DFT results

We ran HSE06 hybrid DFT on Gd2Rh3Al [R-3m] (at 7.5 GPa) and found that its calculated VBM–CBM gap is 0.00 eV. We ran DD-r²SCANH on C7H11NO4 [P21] (at 2 GPa) and found that its calculated VBM–CBM gap is 8.27 eV. We ran DFT (PBEsol) on B3Al4As6Sb [Imm2] and found that its calculated VBM–CBM gap is 0.00 eV. When Mn3CuSr2P4 [P-4m2] is calculated with PBEsol+DMFT, the calculated VBM–CBM gap is 0.00 eV. When TiZr3As4 [P3m1] is calculated with HSE06 hybrid DFT, the calculated VBM–CBM gap is 0.00 eV. When AuCuCl6 [R-3] is calculated with DFT-LDA (remark: doubtful: the gap is so narrow that the bands may be crossed or inverted), the calculated VBM–CBM gap is 0.10 eV. When CuLi2SbS4 [Pc] (+2% biaxial strain in the (001) plane, other dimensions held) is calculated with LAK, the calculated VBM–CBM gap is 1.27 eV. When C7H7FN2S [P-1] (at 2 GPa) is calculated with HSEsol, the calculated VBM–CBM gap is 4.14 eV. When Ge3O4 [Pbam] is calculated with r²SCAN+rVV10, the calculated VBM–CBM gap is 1.84 eV. We ran DFT-LDA on ZnSn2Cd2Se5 [R3m] (at 4.5 GPa) and found that its calculated VBM–CBM gap is 0.00 eV. We ran HSE12s on LaZn4Ga2 [Cmmm] (at 5 GPa) and found that its calculated VBM–CBM gap is 0.00 eV. We ran r²SCAN0 on SnTiBa2O6 [Fm-3m] and found that its calculated VBM–CBM gap is 5.66 eV. When Cu4AuHf [F-43m] is calculated with HSE12, the calculated VBM–CBM gap is 0.00 eV. We ran CAM-B3LYP on wurtzstannite copper cadmium germanium sulfide (-0.5% biaxial strain in the (010) plane) and found that its calculated VBM–CBM gap is 4.60 eV. Experimentally, unstrained Cu2CdGeS4 (orthorhombic wurtzite-like, Pmn21) has a band gap of 2.05 eV (quoted from earlier experiment). When C4N5S3 [P-1] is calculated with MS-PBEl, the calculated VBM–CBM gap is 0.00 eV. When Ba3CaHf2O8 [P-3m1] is calculated with M05-2X, the calculated VBM–CBM gap is 8.13 eV. When InGaAs2 [P3m1] is calculated with HSE06 hybrid DFT, the calculated VBM–CBM gap is 0.40 eV. As measured, Ga0.5In0.5As (alloy, F-43m) has a band gap of 0.81 eV. We ran MS-B86bl on CuCo5Pt2 [Cmmm] and found that its calculated VBM–CBM gap is 0.00 eV. When ZnCoTi2 [P4/mmm] is calculated with HSE06 hybrid DFT, the calculated VBM–CBM gap is 0.00 eV. When MnTiSb2 [P-3m1] (spins parallel) is calculated with HSE06 hybrid DFT, the calculated VBM–CBM gap is 0.00 eV. We ran DFT (PBEsol) on calcium peroxide (CaO2) [I4/mmm] and found that its calculated VBM–CBM gap is 2.98 eV. When Ca3SiO [Imma] is calculated with WC (remark: doubtful: the gap is so narrow that the bands may be crossed or inverted), the calculated VBM–CBM gap is 0.05 eV. Experimentally, it has a band gap of 0.87 eV (powder, diffuse reflectance). When RuIn3 [P42/mnm] (+3% biaxial strain in the (110) plane, other dimensions held) is calculated with PBEsol+DMFT, the calculated VBM–CBM gap is 0.31 eV. When MgPbSe2 [I-42d] is calculated with HSE06 hybrid DFT, the calculated VBM–CBM gap is 1.64 eV. We ran r2SCAN meta-GGA on ScSb2 [P4/nmm] (on the lattice of USb2) and found that its calculated VBM–CBM gap is 0.00 eV. We ran HSE06 hybrid DFT on AlPd2Ti2Sb [Ama2] (at 2.5 GPa) and found that its calculated VBM–CBM gap is 0.97 eV. When Hf2CSe [P63/mmc] (+0.8% biaxial strain in the (0001) plane) is calculated with HSE06 hybrid DFT, the calculated VBM–CBM gap is 0.00 eV. When Fe2Nb2Sc2SiGe3 [Cm] (+1.5% biaxial strain in the (100) plane, other dimensions held) is calculated with r²SCAN+SOC, the calculated VBM–CBM gap is 0.00 eV. We ran HSE06 hybrid DFT on niobium carbide (NbC) [P-6m2] (+1.6% uniaxial strain along [0001]) and found that its calculated VBM–CBM gap is 0.00 eV. As measured, unstrained NbC (NaCl type, Fm-3m) has a band gap of 0 eV (a metal, no gap). We ran GFN1-xTB (tight binding) on SnSi7 [P-4m2] (remark: doubtful: the gap is so narrow that the bands may be crossed or inverted) and found that its calculated VBM–CBM gap is 0.13 eV. We ran HSE12s on Au2Pd6W [C2/m] and found that its calculated VBM–CBM gap is 0.00 eV. When Co3U [R-3m] is calculated with r2SCAN meta-GGA, the calculated VBM–CBM gap is 0.00 eV.